Calculated properties

compound	space group	case	method	remark	result	expt.
AgCuZnSiTe₄	I4̄	temperature: 300	DFT-r2SCAN	-	lattice thermal conductivity along the most conductive direction at 300 K (BTE, r2SCAN) 3.41 W m-1 K-1; directionally averaged lattice thermal conductivity κ_l at 300 K for a monoisotopic composition (Peierls–Boltzmann equation, r2SCAN) 3.28 W m-1 K-1; 4ph scattering rate Γ_4ph normalised by the total rate for heat-carrying modes at 300 K (BTE with r2SCAN force constants) 16.5 %; phonon mean free path at 50% cumulative lattice thermal conductivity at 300 K (BTE, r2SCAN) 99.9 nm; BTE-calculated LTC along the a axis at 300 K using r2SCAN 3.41 W m-1 K-1; lattice contribution to the thermal conductivity along b at 300 K (Boltzmann transport, r2SCAN meta-GGA) 3.41 W m-1 K-1	-
Ag2O3	Fdd2	-	r²SCAN, of the electrons alone, at long wavelengths	-	birefringence 0.778; real part of the refractive index 3.370	-
Ba3Nb2O8	R-3	-	DFT-r2SCAN	-	mean atomic volume 17.5 Å³/atom	Ba3Nb2O8 (R-3m): volume 17.29 Å³/atom (diffraction)
Rb₃AuSi₄	Pmmn	-	DFT-r2SCAN	-	calculated smallest direct band-gap energy E_g,dir 1.24 eV	-
SrCrTeO₆	P312	-	DFT-r2SCAN	-	mean atomic volume 13.6 Å³/atom	-
spinel ZnCr₂O₄	-	-	DFT-r2SCAN	-	shear modulus G 76 GPa; Young's modulus E 203 GPa	-
Ta₂Te₃	C2/m	-	optB86b-vdW	-	E_form -0.34 eV per atom	-
LiBC	P6₃/mmc	-	AMSET without the carriers' screening of phonons (r²SCAN's bands fitted to HSE06's, with spin-orbit coupling)	-	AMSET-predicted Seebeck coefficient α at 300 K for 10¹⁹ cm⁻³ electron doping -275 μV/K; intrinsic electron–polar-phonon scattering rate at 300 K 4.8 per ps	-
Sr₄GaSn₃	Pmm2	-	DFT-r2SCAN	-	volumetric mass density 4.74 g/cm3; signed distance to the hull of all other phases (positive above) 15 meV atom⁻¹; E_coh 3.21 eV per atom; DOS at E_F 0.27 per eV per atom	-
fresnoite-type Ba₂VSi₂O₈	-	-	r²SCAN+U	without LO-TO splitting	highest-frequency Γ mode without LO–TO splitting 1032 cm-1	-
ZnAuGaS3	Cm	-	r²SCAN+rVV10	-	total magnetic moment per atom 0.00 μ_B/atom	-
W₂N	I4₁/amd	-	DFT-r2SCAN	-	electric field gradient V_zz at the N site 1.17 10²¹ V/m²; nitrogen quadrupole asymmetry parameter 0.00; highest ¹⁴N NQR frequency 0.433 MHz	-